Computed values

[r2SCAN] K4Na2O15Si6 in C2/c, #15: average volume per atom = 15.0 Å3/atom [measured: volume 14.72 Å³/atom (150 K, diffraction)]
[r2SCAN+D4] arsenic monosulfide (AsS) in Pbcn, #60: average volume per atom = 22.5 Å3/atom [measured: AsS (P21/c): volume 24.95 Å³/atom (293 K, diffraction)]
[r2SCAN+rVV10] Ba3Sc2F12 in P4/mbm: average volume per atom = 14.5 Å3/atom
[r2SCAN] Na5H13C4P2O16 in C2/c, #15: average volume per atom = 10.0 Å3/atom [measured: volume 10.11 Å³/atom (diffraction)]
[r2SCAN] Bi31CoO32Se16 in P4mm: average volume per atom = 18.6 Å3/atom
[r2SCAN] AlCu3Ti in P21/m, #11: average volume per atom = 13.2 Å3/atom
[r2SCAN] Pd13Ga2 in C2/m: average volume per atom = 14.8 Å3/atom
[r2SCAN] Sc2Ir2O7 in Fd-3m: average volume per atom = 10.9 Å3/atom
[r2SCAN] CeRhSb in Pnma, #62: average volume per atom = 22.6 Å3/atom [measured: volume 22.53 Å³/atom (293 K, diffraction)]
[r2SCAN] Cu4Dy4K2S9 in C2/m, #12: average volume per atom = 21.1 Å3/atom [measured: volume 21.20 Å³/atom (diffraction)]
[HSE06] Y3Si6N11 in P4bm: average volume per atom = 11.8 Å3/atom
[r2SCAN+rVV10] Ge2Te3 in P-31m, #162: average volume per atom = 29.6 Å3/atom